PBE predicts that LaPt4In (F-43m) has a volume of 19.4 Å³ per atom. r2SCAN gives calcium samarium tin carbide (CaSm₂SnC) (P4/mmm, #123) a volume of 25.1 Å³ per atom. r2SCAN predicts that strontium niobium fluoride (SrNbF₇) (P312, #149) has a volume of 17.7 Å³ per atom. r2SCAN predicts that HfO(SO₄) (C2/c, #15) has a volume of 13.5 Å³ per atom. HSE06+D3 predicts that Pb₂(BF₄)ClF₂ (Cm, #8) has a volume of 16.5 Å³ per atom. PBEsol predicts that lanthanum gold germanide (La₃Au₄Ge₄) (Pmmn, #59) has a volume of 22.1 Å³ per atom. r2SCAN+rVV10 predicts that CaZnOS (P6₃mc, #186) has a volume of 17.1 Å³ per atom. r2SCAN predicts that actinium platinum germanide (AcPt₂Ge₂) (I4/mmm, #139) has a volume of 20.7 Å³ per atom. PBE gives L12 LuGa₃ a volume of 18.7 Å³ per atom. In experiments on LuGa3 (Pm-3m), the volume is 18.11 Å³/atom (diffraction). r2SCAN gives the Er-Ni-Sn compound Er₂NiSn₆ (Amm2, #38) a volume of 24.3 Å³ per atom. r2SCAN+rVV10 gives RhSbF₈ (C2/m, #12) a volume of 12.2 Å³ per atom. r2SCAN gives K3Mg2F7 (I4/mmm) a volume of 13.8 Å³ per atom. PBE predicts that Hg₅In₅As₆Se₄ (C2, #5) has a volume of 30.1 Å³ per atom. r2SCAN+rVV10 gives BaSrP₂O₇ (P2₁, #4) a volume of 15.3 Å³ per atom. r2SCAN gives sodium yttrium scandium oxide (Na₃YSc₂O₆) (C2/m, #12) a volume of 12.4 Å³ per atom. rev-vdW-DF2 gives 2H-PbI₂ a volume of 42.4 Å³ per atom. Measurements on it find a volume of 41.79 Å³/atom (diffraction).